{"formula": "MgZnO2", "sg": "Pmn21", "case": "(100) surface, 9.8 Å film", "xc": "PW91", "computed E_g (direct) [eV]": 2.306, "observed": "MgZnO2 (alloy, P63mc): band gap = 4.5 eV (film)"}